DFT results

| crystal | space group | system | method | remark | result | experiment |
|---|---|---|---|---|---|---|
| MgYAg₆ | C2/m | Va_Y× center, vs. pure elements, 32 atoms/cell | r²SCAN | - | formation energy 2.2 eV | - |
| orthorhombic perovskite NdScO₃ | - | (001)-oriented surface, thickness t = 11.1 Å | PBEsol | - | calculated band gap 0.2 eV | NdScO3 (Pnma): band gap 5.52 eV (film, ellipsometry) |
| zinc-blende CdS | F-43m | Ca substituting for Cd, 1 in 16 | HSE06 | - | lattice constant a 5.911 Å; mean distance from the doped site to its 4 nearest neighbours 2.691 Å; change in volume per atom 1.271 % | - |
| Au₂PdSn | I4̄m2 | - | MACE-MPA-0 (machine-learned potential) | - | bulk modulus 109 GPa | - |
| HfCr₃Zn₂N₂ | Cm | - | HSE06 | - | calculated band gap 0.0 eV | - |
| Nb3Pd | Cmmm | - | HSE12s | - | calculated band gap 0.0 eV | - |
| BaCuBSe3 | C2/m | (001) surface, 21.2 Å film | r2SCAN+D4+SOC | - | electron affinity 3.2 eV | - |
| Sc₆PdSi₂ | P6̄2m | - | TM | doubtful: it includes the strain energy of another functional's geometry | formation energy -0.6 eV/atom | - |
| ZrNbMoIr | F4̄3m | - | PBEsol | - | density of states within about 0.4 eV of the Fermi level 0.465 states/eV per atom | - |
| Fr₂NaTlF₆ | Fm3̄m | O_F center, x_O = 16.7% | r²SCAN | - | net spin moment of the cell 1 μB; largest spin moment on one atom 0.929 μB | - |
| CaMgLaAg | P4mm | (110) surface, 8.0 Å film | r²SCAN | - | surface energy 0.8 J/m2 | - |
| Ag₂Cu₃ | P4/nmm | (101)-oriented surface, thickness t = 11.3 Å | r²SCAN | - | calculated band gap 0.0 eV | - |